Simulation summary

Al₂Au₃Mg₄Pd (C2) / MACE-MPA-0 (machine-learned potential) / shear modulus (Hill average): 28.40 GPa / Young's modulus (Hill average): 76.32 GPa / highest zone-centre vibration of the computed cell: 341.9 cm⁻¹ / energy of mixing from Mg2Pd2Al and Mg2Au2Al in the Immm structure: -10.17 meV/atom / Poisson's ratio (Hill average): 0.344 / longitudinal speed of sound in a polycrystal: 3.987 km/s
ordered In₀.₇₅Al₀.₂₅As₀.₇₅Sb₀.₂₅ (Pmm2) / DFT-PBEsol / shear modulus (Hill average): 26.36 GPa / Young's modulus (Hill average): 68.08 GPa / Poisson's ratio (Hill average): 0.291 / Vickers hardness (empirical estimate): 3.980 GPa / longitudinal speed of sound in a polycrystal: 4.126 km/s / transverse speed of sound in a polycrystal: 2.238 km/s
ordered Hg₀.₅Cd₀.₅S₀.₇₅Se₀.₂₅ (P3m1) / DFT-PBEsol / shear modulus (Hill average): 15.66 GPa / Young's modulus (Hill average): 43.08 GPa / elastic constant C11: 80.39 GPa / elastic constant C12: 50.48 GPa / elastic constant C13: 41.84 GPa / elastic constant C33: 90.51 GPa
Sb₂Se₄Si (R3̄m) / rev-vdW-DF2 / shear modulus (Hill average): 27.87 GPa / Young's modulus (Hill average): 67.99 GPa / elastic constant C11: 94.59 GPa / elastic constant C12: 22.07 GPa / elastic constant C13: 23.94 GPa / elastic constant C33: 50.15 GPa
AuCu₃N (Pm3̄m) / PET-OMAD-S (machine-learned potential) / shear modulus (Hill average): 52.99 GPa / Young's modulus (Hill average): 143.7 GPa / elastic constant C11: 252.7 GPa / elastic constant C12: 122.4 GPa / elastic constant C44: 46.14 GPa / Poisson's ratio (Hill average): 0.356
AuCuTiZn (F4̄3m) / PET-OMat-S (machine-learned potential) / shear modulus (Hill average): 27.71 GPa / Young's modulus (Hill average): 77.59 GPa / elastic constant C11: 135.8 GPa / elastic constant C12: 126.2 GPa / elastic constant C44: 70.96 GPa / Poisson's ratio (Hill average): 0.400
Sr2NF (R-3m) / DFT-PBEsol / shear modulus (Hill average): 36.26 GPa / Young's modulus (Hill average): 90.66 GPa / elastic constant C11: 128.5 GPa / elastic constant C12: 36.20 GPa / elastic constant C13: 33.60 GPa
delafossite silver aluminate (R3̄m) / DFT-r2SCAN / shear modulus (Hill average): 64.42 GPa / Young's modulus (Hill average): 172.2 GPa / elastic constant C11: 321.6 GPa / elastic constant C12: 90.67 GPa / elastic constant C13: 66.88 GPa / elastic constant C33: 510.2 GPa
Ge₄PdPt₃ (Pm) / PET-MAD-S 1.6 (machine-learned potential) / shear modulus (Hill average): 49.90 GPa / Young's modulus (Hill average): 133.2 GPa / highest zone-centre vibration of the computed cell: 236.1 cm⁻¹ / energy of mixing from PtGe and PdGe in the Pnma structure: -10.94 meV/atom / Poisson's ratio (Hill average): 0.334 / longitudinal speed of sound in a polycrystal: 4.013 km/s
AuCaZn₃ (I4mm) / PET-OMAD-S (machine-learned potential) / shear modulus (Hill average): 17.16 GPa / Young's modulus (Hill average): 47.49 GPa / elastic constant C11: 73.05 GPa / elastic constant C12: 58.00 GPa / elastic constant C13: 66.36 GPa / elastic constant C33: 107.7 GPa
Cl₆K₂Si (Fm3̄m) / N12 / shear modulus (Hill average): 6.88 GPa / Young's modulus (Hill average): 17.58 GPa / elastic constant C11: 20.02 GPa / elastic constant C12: 9.76 GPa / elastic constant C44: 8.38 GPa
Al₃CuP₂Te₂ (P4̄m2) / PET-OMat-S+D3(BJ) (machine-learned potential) / shear modulus (Hill average): 32.30 GPa / Young's modulus (Hill average): 84.15 GPa / elastic constant C11: 121.5 GPa / elastic constant C12: 36.43 GPa / elastic constant C13: 55.97 GPa / elastic constant C33: 100.1 GPa
AsAuKRb (P2₁/m) / DFT-PBEsol / shear modulus (Hill average): 9.92 GPa / Young's modulus (Hill average): 25.78 GPa / Poisson's ratio (Hill average): 0.299 / longitudinal speed of sound in a polycrystal: 2.521 km/s / transverse speed of sound in a polycrystal: 1.350 km/s
Bi₂Pd (Fm3̄m) / PET-OMAD-S (machine-learned potential) / shear modulus (Hill average): 19.02 GPa / Young's modulus (Hill average): 52.71 GPa / elastic constant C11: 118.6 GPa / elastic constant C12: 55.74 GPa / elastic constant C44: 13.43 GPa / Poisson's ratio (Hill average): 0.385
AgScSe₃Zn (Cm) / MACE-MPA-0 (machine-learned potential) / shear modulus (Hill average): 10.44 GPa / Young's modulus (Hill average): 29.04 GPa / Poisson's ratio (Hill average): 0.391 / longitudinal speed of sound in a polycrystal: 3.519 km/s / transverse speed of sound in a polycrystal: 1.488 km/s / elastic Debye temperature: 167.6 K
Cd₂HgSTe₂ (Imm2) / DFT (LDA) / shear modulus (Hill average): 14.85 GPa / Young's modulus (Hill average): 40.57 GPa / Poisson's ratio (Hill average): 0.366 / longitudinal speed of sound in a polycrystal: 3.293 km/s / transverse speed of sound in a polycrystal: 1.512 km/s / elastic Debye temperature: 162.6 K
KLiMgS₂ (I4̄m2) / PET-OMAD-S (machine-learned potential) / shear modulus (Hill average): 11.56 GPa / Young's modulus (Hill average): 30.31 GPa / elastic constant C11: 70.08 GPa / elastic constant C12: 7.71 GPa / elastic constant C13: 10.77 GPa / elastic constant C33: 45.44 GPa
Ag₂MgO₄Si (I4̄2m) / SevenNet-0 (machine-learned potential) / shear modulus (Hill average): 28.17 GPa / Young's modulus (Hill average): 77.62 GPa / elastic constant C11: 126.2 GPa / elastic constant C12: 94.76 GPa / elastic constant C13: 87.10 GPa / elastic constant C33: 166.6 GPa
SbTeY₂ (P4/mmm) / PET-OMAD-S (machine-learned potential) / shear modulus (Hill average): 31.00 GPa / Young's modulus (Hill average): 80.06 GPa / elastic constant C11: 103.9 GPa / elastic constant C12: 74.15 GPa / elastic constant C13: 13.00 GPa / elastic constant C33: 167.4 GPa
AlGa₂PSb₂ (Imm2) / PET-OMAD-S (machine-learned potential) / shear modulus (Hill average): 30.88 GPa / Young's modulus (Hill average): 78.59 GPa / Poisson's ratio (Hill average): 0.273 / Vickers hardness (empirical estimate): 4.663 GPa / longitudinal speed of sound in a polycrystal: 4.550 km/s / transverse speed of sound in a polycrystal: 2.544 km/s
copper indium diselenide (P3m1) / PET-OMAD-S (machine-learned potential) / shear modulus (Hill average): 18.55 GPa / Young's modulus (Hill average): 50.09 GPa / energy relative to the I-42d structure: 52.45 meV/atom / Poisson's ratio (Hill average): 0.350 / longitudinal speed of sound in a polycrystal: 3.721 km/s / transverse speed of sound in a polycrystal: 1.786 km/s; vs measured: CuInSe2 (I-42d): shear modulus = 21.81 GPa (polycrystal, 295 K, from pulse-echo speeds of sound), Young's modulus = 58.94 GPa (polycrystal, 295 K, from pulse-echo speeds of sound), Poisson's ratio = 0.35 (polycrystal, 295 K, from pulse-echo speeds of sound), transverse speed of sound = 1.982 km/s (polycrystal, 295 K, ultrasonic pulse-echo); CuInSe2 (diamond-like, I-42d): longitudinal speed of sound = 3.77 km/s (literature experiment)
CaCu₂Sn (P4/mmm) / PET-OMat-S (machine-learned potential) / shear modulus (Hill average): 26.76 GPa / Young's modulus (Hill average): 69.54 GPa / elastic constant C11: 98.60 GPa / elastic constant C12: 34.78 GPa / elastic constant C13: 44.03 GPa / elastic constant C33: 77.61 GPa
wurtz-stannite Ag₂CdS₄Si / PET-OMat-S (machine-learned potential) / shear modulus (Hill average): 17.43 GPa / Young's modulus (Hill average): 47.24 GPa / Poisson's ratio (Hill average): 0.355 / longitudinal speed of sound in a polycrystal: 4.196 km/s / transverse speed of sound in a polycrystal: 1.987 km/s / elastic Debye temperature: 234.8 K
ordered AlP₀.₆As₀.₄ (Cm) / MACE-MPA-0 (machine-learned potential) / shear modulus (Hill average): 41.04 GPa / Young's modulus (Hill average): 107.2 GPa / Poisson's ratio (Hill average): 0.306 / Vickers hardness (empirical estimate): 6.197 GPa / longitudinal speed of sound in a polycrystal: 7.122 km/s / transverse speed of sound in a polycrystal: 3.766 km/s
CGe₃Si₂SnZr (Cm) / PET-MAD-S 1.6 (machine-learned potential) / shear modulus (Hill average): 41.55 GPa / Young's modulus (Hill average): 106.3 GPa / Poisson's ratio (Hill average): 0.280 / longitudinal speed of sound in a polycrystal: 5.163 km/s / transverse speed of sound in a polycrystal: 2.856 km/s / elastic Debye temperature: 347.8 K
ordered Mg₀.₂Cd₀.₆Hg₀.₂O (P1) / DFT-PBEsol / shear modulus (Hill average): 17.28 GPa / Young's modulus (Hill average): 49.16 GPa / highest zone-centre vibration of the computed cell: 508.1 cm⁻¹ / Poisson's ratio (Hill average): 0.422 / longitudinal speed of sound in a polycrystal: 4.304 km/s / transverse speed of sound in a polycrystal: 1.580 km/s
Cu₃O₂Tl (P3̄m1) / MACE-MPA-0 (machine-learned potential) / shear modulus (Hill average): 8.30 GPa / Young's modulus (Hill average): 22.36 GPa / elastic constant C11: 46.07 GPa / elastic constant C12: 29.40 GPa / elastic constant C13: 16.07 GPa / elastic constant C33: 24.12 GPa
Al₂S₂Se (I4₁md) / PET-MAD-S 1.6 (machine-learned potential) / shear modulus (Hill average): 22.53 GPa / Young's modulus (Hill average): 54.62 GPa / elastic constant C11: 78.57 GPa / elastic constant C12: 12.46 GPa / elastic constant C13: 13.36 GPa / elastic constant C33: 53.46 GPa
IrNiW₂ (Pmmm) / PET-OMat-S (machine-learned potential) / shear modulus (Hill average): 114.7 GPa / Young's modulus (Hill average): 303.1 GPa / Poisson's ratio (Hill average): 0.321 / longitudinal speed of sound in a polycrystal: 4.934 km/s / transverse speed of sound in a polycrystal: 2.534 km/s / elastic Debye temperature: 347.5 K
Co₂RuSn (Fm3̄m) / HSE12s (remark: doubtful: the cell is unstable against strain in DFT) / shear modulus (Hill average): 60.99 GPa / Young's modulus (Hill average): 158.5 GPa / elastic constant C11: 170.9 GPa / elastic constant C12: 111.8 GPa / elastic constant C44: 98.66 GPa / Poisson's ratio (Hill average): 0.299
ordered Hg₀.₂₅Zn₀.₇₅Te₀.₂₅Se₀.₇₅ (Pm) / DFT-PBEsol / shear modulus (Hill average): 23.15 GPa / Young's modulus (Hill average): 61.17 GPa / Poisson's ratio (Hill average): 0.321 / longitudinal speed of sound in a polycrystal: 3.739 km/s / transverse speed of sound in a polycrystal: 1.919 km/s
Se₃SnTe₂Zn₄ (Cm) / PET-OMAD-S (machine-learned potential) / shear modulus (Hill average): 13.91 GPa / Young's modulus (Hill average): 37.71 GPa / Poisson's ratio (Hill average): 0.355 / longitudinal speed of sound in a polycrystal: 3.348 km/s / transverse speed of sound in a polycrystal: 1.588 km/s / elastic Debye temperature: 179.0 K